Calculations on a neutral Ge vacancy (4-fold site) in Sr2Au4ZnGe3 (P-4m2) (30-atom cell) with LDA yield a density of states within about 0.4 eV of the Fermi level of 0.422 states/eV per atom.

With r2SCAN, we obtain for a neutral Ru vacancy (VRu) (next to 7 Ti and 1 W) in Ti3WRu4 (R-3m, No. 166) (32-atom cell) a mean outward shift of the defect site's first shell of neighbours of -0.101 Å and a largest shift of a host atom of 0.144 Å.

Calculations on TaPt8(110) surface (I4/mmm, No. 139) (11.8 Å film) with HSE06 yield a work function of 5.3 eV.

Calculations on F incorporated on the O sublattice (FO) (site 3 of 6) in alpha-CuI2O6 (1 in 24) with HISS yield a calculated gap between filled and empty levels of 0.888 eV, a net spin moment of the cell of 3 μB and a largest spin moment on one atom of 0.825 μB.

Calculations on a film with its surfaces parallel to the (001) planes of BaCaSn (about 10 Å thick) with rVV10 yield an electron affinity of 2.5 eV.

With r2SCAN, we obtain for Al (P4132, No. 213) a density of states within about 0.4 eV of the Fermi level of 0.366 states/eV per atom.

With r2SCAN+D3(BJ)-ATM, we obtain for Li incorporated on the Au sublattice (LiAu) in Au3Ag7Zn (P3, No. 143) (1 in 9) (remark: doubtful) a density of states within about 0.4 eV of the Fermi level of 0.244 states/eV per atom.

Calculations on the (100) surface of IrRhGe4 (I41/amd) (8.3 Å film) with HSE03+SOC yield a calculated band gap of 0.0 eV.

With r2SCAN+rVV10, we obtain for Cl incorporated on the Se sublattice (ClSe) (site 1 of 3) in TaW3S2Se6 (Pmm2, No. 25) (1 in 12) a density of states within about 0.4 eV of the Fermi level of 0.255 states/eV per atom.

With r2SCAN+D3(BJ)-ATM, we obtain for the (110) surface of YScCu (I4mm) (7.0 Å film) a density of states within about 0.2 eV of the Fermi level of 1.418 states/eV per atom.

Calculations on the (11-20) surface of Ba2AuN (R3m) (6.0 Å film) with PBEsol yield a surface energy of 0.5 J/m².

With r2SCAN, we obtain for CoNi2Se4 (C2/m, No. 12) a volume of 16 Å³ per atom.

Calculations on a neutral Pt vacancy (VPt) (5-fold site) in Ca2RuPt3Si4 (P-4m2, No. 115) (30-atom cell, from the pure elements) with r2SCAN+SOC (remark: doubtful: it includes the strain energy of another functional's geometry) yield a formation energy of 3.0 eV.

Calculations on wurtzite CdTe(10-10) surface (P63mc, No. 186) (7.9 Å film) with PBE0@PBE yield a calculated smallest direct gap of 2.773 eV. As measured, CdTe (P63mc) has a band gap of 1.47 eV (film, UV-Vis absorption).

Calculations on Pb4CdS3Se2 (R3m) with SevenNet-0 (machine-learned potential) yield a shear modulus (Hill average) of 17.44 GPa, a Young's modulus (Hill average) of 46.92 GPa, an elastic constant C11 of 67.97 GPa, an elastic constant C12 of 42.72 GPa, an elastic constant C13 of 40.39 GPa and an elastic constant C33 of 71.87 GPa.

With r2SCAN, we obtain for a neutral In vacancy in Pd8In2Bi (P4/mmm) (33-atom cell, from the pure elements) a formation energy of 3.6 eV.

Calculations on Fe5CoPd4 (Pmmm, No. 47) with PBEsol yield a density of states within about 0.4 eV of the Fermi level of 0.849 states/eV per atom, a spin polarisation near the Fermi level of -54.15 % and a largest spin moment on one atom of 2.953 μB.

With HSE06, we obtain for Cs2GeCl4Br2 (I4/mmm, No. 139) a calculated smallest direct gap of 3.033 eV.

Calculations on PtPd8Sn2 (Immm, No. 71) with PBEsol (remark: without LO-TO splitting) yield a highest zone-center phonon frequency of 211 cm⁻¹.

Calculations on a neutral Mn vacancy (VMn) (site 1 of 3) in Mn3WO6 (R3, No. 146) (40-atom cell) with HSE06 yield a calculated widest gap near the Fermi level of 2.264 eV, a calculated gap between filled and empty levels of 2.264 eV, a net spin moment of the cell of 23 μB and a largest spin moment on one atom of 4.412 μB.

With PBEsol, we obtain for neutral antisite Zn on the La sublattice (ZnLa) in LaZn2Al2 (I4/mmm, No. 139) (25-atom cell, from the pure elements) a formation energy of 3.8 eV.

Calculations on P incorporated on the O sublattice (PO) in cubic Gd2O3 (1 in 24) with HSE06 yield a calculated gap between filled and empty levels of 1.803 eV, a net spin moment of the cell of 113 μB and a largest spin moment on one atom of 6.943 μB.

Calculations on Sr2PtZn3Ga4 (P-4m2, No. 115) with LDA yield a density of states within about 0.4 eV of the Fermi level of 0.449 states/eV per atom.

Calculations on Cd substituting for Si in β-Sr2SiO4 (P21/c) (1 in 4) with r2SCAN+D3(BJ)-ATM yield a net spin moment of the cell of 2 μB and a largest spin moment on one atom of 0.613 μB.

Calculations on InGa3Al4N6P2 (Cm, No. 8) with PBEsol (remark: doubtful: the gap is so narrow that the bands may be inverted) yield a hole mass (harmonic mean over directions) of 0.896 m_e.

With r2SCAN, we obtain for RbNa2TaSe4(100) surface (I-42m, No. 121) (3.8 Å film) an ionization potential of 5.7 eV.

With HSE06, we obtain for a neutral Si vacancy in Ge11Si (P-4m2) (48-atom cell) a calculated gap between filled and empty levels of 0.000 eV.

Calculations on Y2Pt6Al(001) surface (C2/m, No. 12) (18.0 Å film) with PBEsol yield a density of states within about 0.2 eV of the Fermi level of 0.458 states/eV per atom.

Calculations on a neutral In vacancy (VIn) in Mg5Rh4In (P4/mmm, No. 123) (40-atom cell, from the pure elements) with r2SCAN yield a formation energy of 0.9 eV.

With r2SCAN+rVV10, we obtain for a neutral O vacancy in ZnMnAsO (P4mm) (32-atom cell, from the pure elements) a formation energy of 3.6 eV.

With HSE06+D3, we obtain for a nanosheet of GaAlSeS (P-3m1, No. 164) (1 layer) a calculated band gap of 2.9 eV.

With PET-OMat-S (machine-learned potential), we obtain for As substituting for Sb (4-fold site) in Ba2Cu4GeSb3 (C222) (1 in 9) a substitution energy of 0.0 eV.